{"compound": "AlB2-type manganese diboride", "space_group": "P6/mmm", "system": "+2.25% shear strain between [1-100] and [0001]", "method": "HSE06", "remark": "doubtful: the result may have an error that comes from the set-up or the analysis", "maximum atom-resolved spin moment [μB]": 3.457, "lab value": "unstrained MnB2 (P6/mmm): ordered moment = 2.6 μB (for Mn, 77 K)"}
{"compound": "CoTiGe", "space_group": "P6̄2m", "method": "PBEsol+SOC", "remark": "doubtful: the result may owe much to the strain of another method's geometry", "maximum atom-resolved spin moment [μB]": 0.319}
{"compound": "Y3CoZn2", "space_group": "P4/mmm", "method": "PBEsol+SOC", "maximum atom-resolved spin moment [μB]": 0.908, "maximum on-site orbital magnetic moment (absolute value) [μB]": 0.067}
{"compound": "C₄H₁₂Br₄CuN₂", "space_group": "C2/c", "system": "at 3 GPa", "method": "LDA", "maximum atom-resolved spin moment [μB]": 0.401}
{"compound": "BiMnKCl₆", "space_group": "P312", "system": "spins alternating (10-11) planes", "method": "r2SCAN", "maximum atom-resolved spin moment [μB]": 4.532, "energy difference ΔE with respect to the ferromagnetically initialised state [meV per Mn atom]": -0.64}
{"compound": "Cu2CrGaO4", "space_group": "P-3m1", "system": "spins 120° spiral", "method": "BLYP", "maximum atom-resolved spin moment [μB]": 2.332, "magnetic energy difference ΔE vs. the FM-start calculation [meV per Cr atom]": -31.75}
{"compound": "MoMnAs₂", "space_group": "Pmn2₁", "system": "spins up-up-down-down", "method": "N12", "maximum atom-resolved spin moment [μB]": 2.154, "energy relative to the solution from a ferromagnetic initial guess [meV per Mn atom]": 149.9}
{"compound": "TiNiCa₃O₆", "space_group": "R3̄c", "system": "on the lattice of Ca3NiMnO6", "method": "r2SCAN", "maximum atom-resolved spin moment [μB]": 1.602}
{"compound": "V₂NiMnO₇", "space_group": "C2", "method": "PBEsol", "remark": "not the ground state", "maximum atom-resolved spin moment [μB]": 3.814}
{"compound": "VRbCs₂OF₅", "space_group": "I4mm", "method": "HSE06", "maximum atom-resolved spin moment [μB]": 1.046}
{"compound": "VPb₂O₄", "space_group": "I4/mmm", "system": "on the lattice of Ba2VO4", "method": "HSE06", "maximum atom-resolved spin moment [μB]": 0.848}
{"compound": "cesium manganese trichloride", "space_group": "Pm3̄m", "method": "DD-RSH-CAM", "maximum atom-resolved spin moment [μB]": 4.673}
{"compound": "CoPb₂TeO₆", "space_group": "R3̄", "system": "+3.6% uniaxial strain along [0001], other dimensions held", "method": "r2SCAN", "maximum atom-resolved spin moment [μB]": 2.705, "E(ε) − E(0) [meV/atom]": 10.52, "tension-positive uniaxial stress [GPa]": 7.258, "lab value": "unstrained CoPb2TeO6 (monoclinic ordered double perovskite, P21/c): ordered moment = 2.43 μB (for Co, 5 K, neutron powder diffraction)"}
{"compound": "hexagonal cesium nickel trifluoride", "system": "spins alternating (0001) planes", "method": "r2SCAN+rVV10", "maximum atom-resolved spin moment [μB]": 1.735, "total energy minus that of the run with ferromagnetic starting moments [meV per Ni atom]": 8.68, "lab value": "CsNiF3 (P63/mmc): ordered moment = 2.26 μB (for Ni, neutron diffraction)"}
{"compound": "FeLuSr₂O₆", "space_group": "Fm3̄m", "method": "WC", "remark": "not the ground state", "maximum atom-resolved spin moment [μB]": 2.377}
{"compound": "TiFeBiSrO₆", "space_group": "R3", "method": "optB88-vdW+U", "remark": "not the ground state", "maximum atom-resolved spin moment [μB]": 4.236}
{"compound": "Ti₅Te₆Se₂", "space_group": "C2/m", "system": "on the lattice of Hf5Te6Se2", "method": "HSE06", "remark": "doubtful", "maximum atom-resolved spin moment [μB]": 0.762}
{"compound": "CoRhTiGe", "space_group": "R3m", "system": "+1.6% biaxial strain in the (0001) plane", "method": "r2SCAN", "maximum atom-resolved spin moment [μB]": 1.586}
{"compound": "CsRuO3", "space_group": "P21/c", "method": "optB86b-vdW", "remark": "not the ground state; doubtful", "maximum atom-resolved spin moment [μB]": 0.148}
{"compound": "FeZnLiO₃", "space_group": "C2", "method": "LDA", "maximum atom-resolved spin moment [μB]": 3.722}
{"compound": "LiCrS2", "space_group": "C2/m", "system": "at 3 GPa", "method": "mBJ", "maximum atom-resolved spin moment [μB]": 2.684, "lab value": "LiCrS2 (P-3m1) at ambient pressure: ordered moment = 2.26 μB (powder, for Cr, neutron diffraction)"}
{"compound": "Fe₂S₃N", "space_group": "Pm", "method": "HSE06", "maximum atom-resolved spin moment [μB]": 1.209}
{"compound": "MnCuRb₂Cl₆", "space_group": "P3̄m1", "method": "HSE06", "remark": "doubtful", "maximum atom-resolved spin moment [μB]": 4.523}
{"compound": "MnZnAsO", "space_group": "P4/nmm", "system": "spins up-down-up-down", "method": "r2SCAN", "maximum atom-resolved spin moment [μB]": 4.076, "energy relative to the solution from a ferromagnetic initial guess [meV per Mn atom]": 7.769}